crystal	symmetry	system	theory	remark	result	experiment
TaNb3Au	Cm, #8	-	DFT (PBEsol)	-	bulk modulus 193 GPa	-
LaRhGe	I41md, #109	-	DFT (r2SCAN)	-	resistivity times mean free path, ρλ (along c) 37.28 10⁻¹⁶ Ω m²	-
SrCu2SiS4	I-42m, #121	(001) plane strained biaxially by +3.6%, remaining dimensions unchanged	DFT (PBEsol)	doubtful	mean electronic relative permittivity 7.216; long-wavelength refractive index (mean over directions) 2.686	-
In2AlAs2N	Imm2, #44	-	PET-OMat-S (machine-learned potential)	-	elastic Debye temperature 246.9 K	-
Rb2SnCl2I4	C2/m, #12	-	DFT (PBEsol)	-	lowest optical phonon at the zone centre (negative if imaginary) -25.06 cm⁻¹	-
CsYMgSe3	Cmcm, #63	-	DFT (PBEsol)	-	mean electron effective mass 0.55 electron masses	-
BaAs	P-62m	-	PET-OMat-S (machine-learned potential)	-	elastic constant C44 18.30 GPa; Poisson's ratio (Hill average) 0.284; longitudinal speed of sound in a polycrystal 3.290 km/s; transverse speed of sound in a polycrystal 1.808 km/s; elastic Debye temperature 180.0 K	-
BaZnSbH	P3m1	-	TASK	-	mean electron effective mass 0.17 electron masses	-
BeO	I4/m	+1.5% biaxial strain in the (001) plane	DFT (PBEsol)	-	volume 8.2 Å³ per atom	unstrained BeO (P63mc): volume = 6.90 Å³/atom (diffraction)
Hf3ScCo2	Fmm2	-	DFT (r2SCAN)	-	volume 17.9 Å³ per atom	-
CrCo3	Pm-3m, #221	-	r2SCAN-L	-	formation energy 0.15 eV per atom	-
In3BPSb3	R3m	-	hybrid DFT (HSE06)	-	calculated band gap 0.00 eV	-